How well do first-principles methods describe BaSe3 (P-421m)?

### Lattice thermal conductivity at 300 K
| source | value | notes |
|---|---|---|
| lab | 1.07 W/(m K) | thermal conductivity, polycrystal, 295 K, total thermal conductivity of a semiconductor |
| PET-MAD-S 1.6 (machine-learned potential) | 0.883 W/(m K) | calculated |
| r2SCAN+rVV10 | 1.3 W/(m K) | calculated |
| Boltzmann equation in r2SCAN | 1.02 W/(m K) | calculated |
| PET-OMat-S+D3(BJ) (machine-learned potential) | 0.975 W/(m K) | calculated |
| DFT-r2SCAN | 1.024 W/(m K) | calculated |
| Boltzmann equation in the hybrid HSE06, by the Boltzmann equation in HSE06 | 0.87 W/(m K) | calculated |
| Boltzmann equation in r2SCAN+rVV10 | 1.32 W/(m K) | calculated |
| PET-OMat-S (machine-learned potential) | 0.576 W/(m K) | calculated |
| Boltzmann equation in PBEsol | 1.12 W/(m K) | calculated |
| DFT-PBEsol | 1.142 W/(m K) | calculated |

### Lattice constant c
| source | value | notes |
|---|---|---|
| lab | 4.25 Å | powder, Guinier X-ray diffraction |
| lab | 4.252 Å | single crystal, single-crystal X-ray diffraction |
| DFT-r2SCAN | 4.282 Å | calculated |
| DFT-PBEsol | 4.134 Å | calculated |

### Direct gap
| source | value | notes |
|---|---|---|
| lab | 1.7 eV | smallest direct gap, powder, optical absorption edge |
| GW (G0W0@PBE) | 1.97 eV | calculated |
| HISS | 2.41 eV | calculated |
| AM05 | 1.05 eV | calculated |
| DFT (LDA) | 0.95 eV | calculated |
| DFT-PBE | 1.07 eV | calculated |
| G0W0@r2SCAN | 2.37 eV | calculated |
| PBE0 | 2.60 eV | calculated |
| DFT-PBEsol | 1.02 eV | calculated |
| DFT-r2SCAN | 1.40 eV | calculated |
| TASK | 1.71 eV | calculated |
| mBJ | 1.67 eV | calculated |
| WC | 0.93 eV | calculated |
| GLLB-SC | 2.04 eV | calculated |
| optB88-vdW | 1.10 eV | calculated |

### Volume
| source | value | notes |
|---|---|---|
| lab | 28.15 Å³/atom | diffraction |
| AM05 | 27.56 Å³/atom | calculated |
| rev-vdW-DF2 | 29.07 Å³/atom | calculated |
| optB86b-vdW | 27.76 Å³/atom | calculated |
| PET-MAD-S 1.6 (machine-learned potential) | 28.79 Å³/atom | calculated |
| vdW-DF-cx | 27.17 Å³/atom | calculated |
| DFT (LDA) | 26.01 Å³/atom | calculated |
| DFT-r2SCAN | 28.97 Å³/atom | calculated |
| DFT-HSE06 | 28.81 Å³/atom | calculated |
| DFT-PBEsol | 26.92 Å³/atom | calculated |
| MACE-MPA-0 (machine-learned potential) | 29.53 Å³/atom | calculated |
| PET-OMAD-S (machine-learned potential) | 27.12 Å³/atom | calculated |
| DFT-PBE | 29.16 Å³/atom | calculated |
| WC | 27.11 Å³/atom | calculated |
| HISS | 28.61 Å³/atom | calculated |

### Band gap
| source | value | notes |
|---|---|---|
| lab | 1.6 eV | powder, optical absorption edge |
| LMBJ | 1.62 eV | calculated |
| DFT-r2SCAN | 1.33 eV | calculated |
| DFT-PBEsol | 0.94 eV | calculated |
| DFT (LDA) | 0.86 eV | calculated |
| GW (G0W0@r2SCAN) | 2.28 eV | calculated |
| HISS | 2.33 eV | calculated |
| GW (G0W0@PBE) | 1.89 eV | calculated |
| WC | 0.83 eV | calculated |
| vdW-DF-cx | 0.95 eV | calculated |
| PBE0 | 2.53 eV | calculated |
| DFT-HSE06 | 1.91 eV | calculated |
| DFT-PBE | 0.98 eV | calculated |
| AM05 | 0.97 eV | calculated |
| mBJ | 1.63 eV | calculated |

### Density
| source | value | notes |
|---|---|---|
| lab | 5.52 g/cm³ | BaS3 type, X-ray powder diffraction |
| DFT-HSE06 | 5.38 g/cm³ | calculated |
| vdW-DF-cx | 5.72 g/cm³ | calculated |
| DFT-r2SCAN | 5.36 g/cm³ | calculated |
| DFT-PBE | 5.33 g/cm³ | calculated |
| r2SCAN+rVV10 | 5.51 g/cm³ | calculated |
| DFT-PBEsol | 5.766 g/cm³ | calculated |